Calculated properties

As2 Ba1 Ca1 (P-6m2, #187)
functional: DFT (LDA)
formation energy from the elements: -1.10 eV per atom

F6 Rb1 W1 (R-3, #148), on the lattice of RbCrF6
functional: DFT (r2SCAN)
remark: doubtful: the cells may be in different spin or electronic states, so their differences needn't come from the stated change
density of states N(E) averaged over approximately E<sub>F</sub> ± 0.2 eV: 1.895 states/eV per atom

Ge4 Ir1 Pt3 Ti4 (P-43m, #215)
functional: DFT-PBEsol
formation energy from the elements: -0.83 eV per atom

Cl1 Li2 O1 Rb1 (P4/mmm, #123)
functional: hybrid DFT (HSE06)
volumetric mass density: 2.493 g/cc
mean distance to the closest neighbouring atom: 2.417 Å
a: 4.163 Å
lattice parameter c: 5.796 Å
average distance from the Li site to its 2 nearest neighbors: 2.081 Å

Ga (Cmcm, #63), at 12 GPa
functional: WC
density of states N(E) averaged over approximately E<sub>F</sub> ± 0.2 eV: 0.322 states/eV per atom

β-cristobalite AlPO4 (F-43m)
functional: PET-OMAD-S (machine-learned potential)
remark: without LO-TO splitting
highest phonon wavenumber at q = 0 (without LO–TO splitting): 1156 cm^-1

As1 Ba1 Mn2 Sb1 (I4mm, #107)
functional: hybrid DFT (HSE06)
remark: not the ground state; doubtful: it relaxed to a cell whose proportions differ from the given one's by over 8%
net magnetization: 1.98 Bohr magnetons per atom

TiTaPdAl3 (Amm2)
functional: hybrid DFT (HSE06)
frequency of the lowest Γ-point optical mode (negative values denote imaginary frequencies): 92.50 cm^-1

As1 Ga3 In3 Sb5 (P3m1, #156)
functional: DFT (r2SCAN)
remark: without LO-TO splitting
highest phonon wavenumber at q = 0 (without LO–TO splitting): 219 cm^-1

Cr3Si-type Ti<sub>3</sub>Pt
functional: DFT (r2SCAN)
mean atomic volume: 15.8 Å³/atom
experiment: volume = 15.91 Å³/atom (diffraction)

Al1 B3 P2 Sb2 (Cmm2, #35), at 6 GPa
functional: PET-MAD-S 1.6 (machine-learned potential)
frequency of the lowest Γ-point optical mode (negative values denote imaginary frequencies): 91.76 cm^-1

Al4 As5 Ga1 (Imm2, #44)
functional: PET-MAD-S 1.6 (machine-learned potential)
remark: without LO-TO splitting
highest phonon wavenumber at q = 0 (without LO–TO splitting): 370 cm^-1

Na1 Sb1 Sr1 (F-43m, #216)
functional: DFT-PBEsol
remark: doubtful
hole conductivity effective mass (directional harmonic mean): 3.444 m_e

Al2 N1 P1 (P3m1, #156)
functional: DFT (r2SCAN)
frequency of the lowest Γ-point optical mode (negative values denote imaginary frequencies): 160.5 cm^-1

Cu1 Nb3 (Cmmm, #65)
functional: DFT-PBEsol
density of states N(E) averaged over approximately E<sub>F</sub> ± 0.2 eV: 0.794 states/eV per atom
average electron speed at the Fermi level: 4.332 10⁵ m/s
VRH shear modulus G: 50.32 GPa
Young's modulus (Voigt–Reuss–Hill average): 137.9 GPa
intraband plasma frequency ω<sub>p</sub> (isotropic average): 6.041 eV
(ρλ)_avg over directions: 7.972 10⁻¹⁶ Ω m²

Ga1 In1 Li2 Se4 (I-4, #82), at 1.5 GPa
functional: hybrid DFT (HSE06)
calculated E<sub>gap</sub>: 2.96 eV

As1 Ca2 K2 P1 (P4mm, #99)
functional: DFT-PBEsol
conduction-band effective mass: 0.26 m_e

Br4 C6 O6 Ru2 (C2/m, #12), at 0.5 GPa
functional: PET-OMat-S+D3(BJ) (machine-learned potential)
mean atomic volume: 19.1 Å³/atom

Mg5 Pd1 (P4/mmm, #123)
functional: MACE-MPA-0 (machine-learned potential)
remark: without LO-TO splitting
highest phonon wavenumber at q = 0 (without LO–TO splitting): 250 cm^-1

N1 Pd1 V3 (Pm-3m, #221)
functional: hybrid DFT (HSE06)
formation energy from the elements: -0.67 eV per atom

Al1 Pd1 Y1 Zn2 (Imm2, #44)
functional: HSEsol
density of states N(E) averaged over approximately E<sub>F</sub> ± 0.2 eV: 0.434 states/eV per atom
VRH shear modulus G: 29.05 GPa
Young's modulus (Voigt–Reuss–Hill average): 79.06 GPa
ν (Hill average): 0.361
isotropic aggregate V<sub>P</sub>: 4.518 km s⁻¹
shear sound speed (polycrystalline): 2.108 km s⁻¹

C15 YbCo<sub>2</sub>, +1% biaxial strain in the (001) plane
functional: DFT (LDA)
remark: doubtful
mean atomic volume: 13.0 Å³/atom
experiment: unstrained YbCo2 (Fd-3m): volume = 15.04 Å³/atom (diffraction)

Cu1 Pd4 Si3 (P4/mmm, #123)
functional: hybrid DFT (HSE06)
calculated E<sub>gap</sub>: 0.00 eV

Na1 O2 Sc1 (P6<sub>3</sub>/mmc, #194)
functional: DFT (r2SCAN)
volumetric mass density: 3.521 g/cc
mean distance to the closest neighbouring atom: 2.210 Å
a: 3.155 Å
lattice parameter c: 10.93 Å
average distance from the Na site to its 6 nearest neighbors: 2.439 Å

Ba1 O4 S1 (I4<sub>1</sub>/amd, #141)
functional: PBEsol+D3
calculated minimum direct energy gap: 5.352 eV

Mo1 P2 (Cmc2<sub>1</sub>, #36), -0.5% uniaxial strain along [100]
functional: PET-OMat-S (machine-learned potential)
strain energy per atom: 0.228 meV atom⁻¹
axial stress under uniaxial loading (tensile positive): -1.012 GPa

CuPd2 (I4/mmm)
functional: DFT (r2SCAN)
Debye temperature from elastic constants: 313.9 K

N1 Ti1 (P-6m2, #187)
functional: HISS
density of states N(E) averaged over approximately E<sub>F</sub> ± 0.2 eV: 0.068 states/eV per atom
spin polarization P close to the Fermi level: -26.36 %
largest atomic spin magnetic moment: 0.688 μ_B

Be1 Ge1 Na2 S4 (I-4, #82)
functional: hybrid DFT (HSE06)
calculated E<sub>gap</sub>: 4.03 eV

Al3 Cu1 Ru2 (P3m1, #156), on the lattice of Ag2CuAl3
functional: DFT-PBEsol
electron-phonon resistivity at 300 K: 90.6 μΩ-cm

Be1 Cu2 F8 Mg1 (P-1, #2)
functional: DFT (r2SCAN)
mean atomic volume: 10.2 Å³/atom

Ge3 S4 Se4 Si1 (P1, #1)
functional: DFT-PBEsol
bulk modulus B<sub>0</sub>: 21 GPa